Sm2O2S (P-3m1): theory against experiment

Formation energy
- calculated, r²SCAN: -3.448 eV/atom
- expt.: -1747 kJ/mol, or -3.621 eV/atom (formation enthalpy, powder, average of compiled experimental values)

Lattice constant c
- calculated, PBEsol: 6.61 Å
- expt.: 6.653 Å (powder, XRD pattern fitting)
- expt.: 6.715 Å (powder XRD)

Volume
- calculated, MACE-MPA-0 (machine-learned potential): 17.97 Å³/atom
- calculated, PBEsol: 16.92 Å³/atom
- calculated, PET-OMat-S (machine-learned potential): 17.95 Å³/atom
- calculated, SevenNet-0 (machine-learned potential): 18.03 Å³/atom
- calculated, HSE06: 17.62 Å³/atom
- calculated, r²SCAN: 17.75 Å³/atom
- expt.: 17.56 Å³/atom (diffraction)
- expt.: 17.64 Å³/atom (diffraction)

Density
- calculated, PBEsol: 7.16 g/cm³
- calculated, r²SCAN: 6.8 g/cm³
- expt.: 6.9 g/cm³ (hexagonal)
- expt.: 6.87 g/cm³ (X-ray)

Lattice constant a
- calculated, PBEsol: 3.844 Å
- expt.: 3.885 Å (powder, XRD pattern fitting)
- expt.: 3.893 Å (diffraction)